Simulation summary

AlPS2Se2 (P-4), neutral P interstitial, 24-atom cell, from the pure elements | PBEsol+D3 (remark: doubtful: it includes the strain energy of another functional's geometry) | ΔEf 1.08 eV
Sn3S4Se2 (C2/m), freestanding sheet, 1L | HSE06@PBE | calculated direct band gap 1.658 eV
OsPtO4 (Cmmm), neutral interstitial oxygen, 24-atom host supercell | DFT (PBE) | electronic DOS in a window of about ±0.4 eV centered on the Fermi energy 0.504 states/eV per atom
Cd3Se2Te (P-3m1) | r2SCAN meta-GGA | electronic DOS in a window of about ±0.4 eV centered on the Fermi energy 0.168 states/eV per atom
SnSiO4 (Cmmm), (010) surface, 16.3 Å film | DFT (PBE) | electron affinity χ 5.76 eV
CdZnS2 (P3m1), (11-20)-oriented surface, film 3.9 angstroms in thickness | DFT-LDA | γ_surf 0.45 J/m2
Sc4AlN5 (C2/m) | DFT (PBEsol) | calculated energy separation between the highest filled and lowest empty states 0.097 eV
Sr2CuO3 (Immm), (100) surface, 7.1 Å film | DFT (PBE) | electronic DOS in a window of about ±0.2 eV centered on the Fermi energy 0.260 states/eV per atom
La2CeIr9 (R3m) | SCAN (remark: doubtful: it includes the strain energy of another functional's geometry) | formation energy -0.62 eV/atom
Nb2AlC MAX phase, neutral carbon vacancy defect, 32-atom supercell, elemental reference states | DFT (PBE) | ΔEf 2.54 eV
MgSn2Br6 (P-31m) | PBE0 | calculated bandgap energy 3.16 eV
Fe4AlGeO8 (F-43m) | r2SCAN meta-GGA (remark: doubtful: it includes the strain energy of another functional's geometry) | formation energy -1.89 eV/atom
zinc-blende SnC (F-43m), Ge substituting for C, 1 in 16 | PBE+D3(BJ) | calculated width of the largest electronic gap close to EF 0.609 eV | calculated energy separation between the highest filled and lowest empty states 0.609 eV
InTe (Fm-3m), neutral indium vacancy defect, 32-atom host supercell | DFT (PBE) | electronic DOS in a window of about ±0.4 eV centered on the Fermi energy 0.403 states/eV per atom
InSn (P4/mmm), (110) surface, 11.7 Å film | DFT (PBEsol) | calculated bandgap energy 0.00 eV; vs measured: bulk InSn (phase not stated): band gap = 0 eV (a metal, no gap)
TaNb2V2N5 (P3m1) | DFT (PBEsol) | formation energy -1.32 eV/atom
PtPdGeSi (Pmc21), (010)-oriented surface, film 12.3 angstroms in thickness | DFT (PBE) | ⟨dNN⟩ 2.431 angstrom | slab thickness d between the centres of the outermost atoms 10.98 angstrom | shortest interatomic distance 2.339 angstrom
YFe4Al8 (I4/mmm), neutral aluminum vacancy defect (14-fold site), 26-atom host supercell | DFT (PBEsol) | electronic DOS in a window of about ±0.4 eV centered on the Fermi energy 0.648 states/eV per atom | DOS spin polarization near EF -30.64 % | total magnetization of the cell 10.72 Bohr magnetons | largest single-site spin moment (m_max) 1.520 Bohr magnetons
PtPd5Si3 (Amm2) | MACE-MPA-0 (machine-learned potential) | bulk modulus B 183 GPa
TaW3Ag (Cm), (010) surface, 6.8 Å film | DFT (PBE) | γ_surf 2.52 J/m2
HAlO2, freestanding sheet | r²SCAN+D3(BJ)-ATM | electron affinity χ 0.86 eV
TiIn (P-6m2), (11-20) surface, 9.3 Å film | r2SCAN meta-GGA | electronic DOS in a window of about ±0.2 eV centered on the Fermi energy 0.650 states/eV per atom | DOS spin polarization near EF -9.45 % | largest single-site spin moment (m_max) 1.158 Bohr magnetons
vacancy-ordered double perovskite Cs2SnCl6 | HSE06 hybrid DFT | calculated width of the largest electronic gap close to EF 4.017 eV | calculated energy separation between the highest filled and lowest empty states 4.017 eV; vs measured: optical gap = 3.97 eV (cubic vacancy-ordered double perovskite, powder, UV-visible reflectance/absorption)
ScAlO3 (R3c), (11-20)-oriented surface, film 5.1 angstroms in thickness | DFT (PBEsol) | γ_surf 1.55 J/m2